crystal & space group & system & experimental value & functional & remark & calculated band gap [eV] \\
\hline
Ag$_4$InGa & Amm2 & (1+1) SL & - & GGA-PBEsol & - & 0.00 \\
VZnAl$_2$ & I$\bar{4}$m2 & - & - & MS-PBEl & - & 0.00 \\
ScNbCN & P$\bar{6}$m2 & (2+2) SL & - & optPBE-vdW & - & 0.00 \\
TlAgSe & P4/nmm & - & - & HSE & - & 0.98 \\
TaNbIr$_6$ & P$\bar{6}$m2 & (1+1) SL & - & HSE & - & 0.00 \\
HgZnS$_2$ & Cm & - & - & HSE & - & 1.57 \\
AuMnS$_2$ & P2/c & - & - & AM05 & - & 0.00 \\
MoPdNi$_2$Ge$_2$ & P4mm & - & - & HSE & - & 0.00 \\
CdGeN$_2$ & I$\bar{4}$2d & - & - & PBEsol+D3(BJ) & - & 0.87 \\
Ta$_3$W$_3$Au$_2$ & R$\bar{3}$ & (2+2) SL & - & r²SCAN & - & 0.00 \\
SrYO2I & I4mm & - & - & HSE & - & 4.22 \\
VPdPt & Pmmn & (2+2) SL & - & vdW-DF3-opt2 & - & 0.00 \\
BaGaSb & P3m1 & - & - & HSE & - & 0.42 \\
Zr$_2$WGe$_2$ & P4/mbm & - & - & TPSS & - & 0.00 \\
Cr$_4$In & I4/m & - & - & r2SCAN+rVV10 & not the ground state; doubtful & 0.00 \\
hafnon (HfSiO$_4$) & - & - & HfSiO4 (amorphous): band gap 6.0 eV & HSE & - & 7.24 \\
Cd2Mg4S2Te3Se & Cm & - & - & HSEsol & - & 1.79 \\
GdInO$_3$ & P$\bar{3}$m1 & (2+2) SL & - & HSE & - & 2.81 \\
L12 TiZn3 & Pm-3m & - & - & PBEsol+DMFT & - & 0.00 \\
Pb2SeS & R-3m & 2 + 2 superlattice & PbS0.5Se0.5 (alloy, Fm-3m): band gap 0.33 eV (300 K) & HSE & - & 0.82 \\
Sr2Pt4SnGeSi2 & P21/m & 2 + 2 superlattice & - & WC & - & 0.00 \\
HfVSe$_4$ & P$\bar{3}$m1 & (1+1) SL & - & sX-LDA & - & 0.00 \\
Ta$_4$FeCo & I422 & - & - & AM05 & - & 0.00 \\
CoPdNi$_2$ & R$\bar{3}$m & - & - & HSE & doubtful: the cell isn't fully relaxed & 0.00 \\